Computed values

compound & space group & system & theory & remark & result & measured \\
\hline
tetragonal KO2 & I4/mmm & - & rev-vdW-DF2 & - & net magnetization 0.33 μB/atom & - \\
K$_{2}$CuGa$_{3}$Se$_{6}$ & C2/c & on the r2SCAN+rVV10 structure & PBEsol-1/2 & - & calculated min. direct gap 2.44 eV & - \\
C15 ZrCr$_{2}$ & - & - & LAK & - & spin moment of chromium 3.09 μB & - \\
alpha-AgGaO2 & R-3m & - & MS2 & - & length of lattice vector a 2.983 Å; lattice parameter c 18.619 Å & a = 2.989, c = 18.523 Å (3-layer polytype, powder XRD) \\
pyrophanite (MnTiO$_{3}$) & - & - & SCAN & without LO-TO splitting & highest optical phonon frequency at Γ 668 cm-1 & highest zone-centre phonon = 684 cm⁻¹ (ilmenite, ceramic, 300 K, Raman spectroscopy) \\
kagome-staircase Ni$_{3}$V$_{2}$O$_{8}$ & - & - & PBE & - & elastic stiffness coefficient c$_{33}$ 216 GPa; elastic stiffness coefficient c$_{44}$ 59.2 GPa; elastic stiffness coefficient c$_{66}$ 59.0 GPa & - \\
rock-salt CaO & Fm$\bar{3}$m & on the r2SCAN structure & mTASK & - & calculated band gap 5.78 eV & band gap = 7.0 eV (NaCl type, approximate value) \\
zircon-type HoPO$_{4}$ & - & - & PBE & - & highest Γ phonon frequency (with NAC) 1139 cm-1 & - \\